{"compound": "C40 NbSi₂", "experiment": "volume = 14.60 Å³/atom (diffraction)", "method": "PET-MAD-S 1.6 (machine-learned potential)", "cell volume per atom [Å³/atom]": 14.5}
{"compound": "ZrPtS₄", "system": "2D sheet, -2% uniaxial strain in its plane, at right angles to a shortest lattice vector", "method": "SevenNet-0 (machine-learned potential)", "ΔE vs. the undeformed cell [meV per atom]": 1.507, "uniaxial stress as force per unit width (positive for tension) [N/m]": -0.666}
{"compound": "ZrTi2O6", "space_group": "C2", "method": "MACE-MPA-0 (machine-learned potential)", "ΔEf [eV per atom]": -3.19}
{"compound": "InGa₂AlSe₄", "space_group": "P3m1", "method": "PBE+D3(BJ)", "ΔEf [eV per atom]": -0.55}
{"compound": "Ho4Gd2Ni2Al", "space_group": "Immm", "method": "PBE+U", "remark": "4f levels left out", "theoretical k-mesh bandgap (can be wider than the actual bandgap, values under 0.1 eV given as 0) [eV]": 0.00}
{"compound": "ZrNbC₂", "space_group": "R-3m", "system": "on the lattice of TiNbC2", "method": "GGA-PBE", "theoretical energy gap [eV]": 0.00}
{"compound": "Fe₂PtPd₃Ni₂", "space_group": "Pmm2", "system": "-0.8% biaxial strain in the (001) plane", "method": "SevenNet-l3i5 (machine-learned potential)", "ΔE vs. the undeformed cell [meV per atom]": 1.277, "average in-plane stress (tensile positive) [GPa]": -1.937}
{"compound": "HfCrN₂", "space_group": "P-3m1", "method": "WC", "total magnetic moment per atom [μ_B/atom]": 0.59}
{"compound": "CrMo₂N₃", "space_group": "P-3m1", "method": "MACE-MPA-0 (machine-learned potential)", "ΔEf [eV per atom]": -0.42}
{"compound": "LuS2", "space_group": "P4/nmm", "method": "PET-OMat-S (machine-learned potential)", "cell volume per atom [Å³/atom]": 18.7}
{"compound": "berthierite (FeSb₂S₄)", "system": "+1.2% biaxial strain in the (001) plane", "experiment": "unstrained FeSb2S4 (Pnma): volume = 21.77 Å³/atom (diffraction)", "method": "GGA-PBEsol", "cell volume per atom [Å³/atom]": 19.1}
{"compound": "Ga₄AlP₅", "space_group": "R3m", "system": "+4.5% shear strain between [11-20] and [1-100]", "method": "GFN1-xTB (tight binding)", "ΔE vs. the undeformed cell [meV per atom]": 5.974, "shear stress τ [GPa]": 1.913}